Task: estimate the r2SCAN result for monoclinic Cs4SeS5 (Cm, #8).
Answer: D_calc 3.604 g/cm3, mean NN distance 2.691 Å, lattice parameter a 11.18 Å, b lattice parameter 7.742 Å, c-axis lattice parameter 8.209 Å and cell angle beta (conventional cell) 90.59 deg

Task: estimate the r2SCAN result for tetragonal aluminium nitride (P42/mnm, #136) (-1% biaxial strain in the (110) plane) (remark: without LO-TO splitting).
Answer: highest Γ-point phonon frequency 851 cm⁻¹
As measured, AlN (F-43m) has a highest zone-centre phonon of 646 cm⁻¹ (film, infrared spectroscopic ellipsometry).

Task: estimate the AM05 result for hexagonal BaCdOPo (P63mc, #186).
Answer: hole effective mass (harmonic mean over directions) 0.198 m_0

Task: estimate the r2SCAN+SOC result for LaPtPb3 (I4mm).
Answer: ΔE_f -0.44 eV per atom

Q: What does r2SCAN+D3(BJ) give for Bi4SOSe2Cl4 (Cm) (+3% uniaxial strain along [001])?
A: The lattice parameter a is 22.78 Å, the b lattice parameter is 3.930 Å, the c-axis lattice parameter is 7.757 Å, the D_calc is 5.960 g/cm3, the mean NN distance is 2.602 Å and the shortest Bi–neighbor distance in the first coordination shell is 2.183 Å.

Q: What does PBEsol give for tetragonal Ge5Si (I-4m2, #119) (+1.6% biaxial strain in the (001) plane)?
A: The elastic strain energy is 4.595 meV per atom and the ⟨σ_∥⟩ (tension positive) is 2.019 GPa.

Q: What does BLYP+D3 give for monoclinic Ba2BiSbO6?
A: The cell volume per atom is 17.0 Å^3/atom.
As measured, it has a volume of 15.54 Å³/atom (diffraction).

Task: estimate the LDA result for ZrTeHI (R3m).
Answer: lowest optical phonon frequency at Γ (imaginary shown as negative) 97.25 cm⁻¹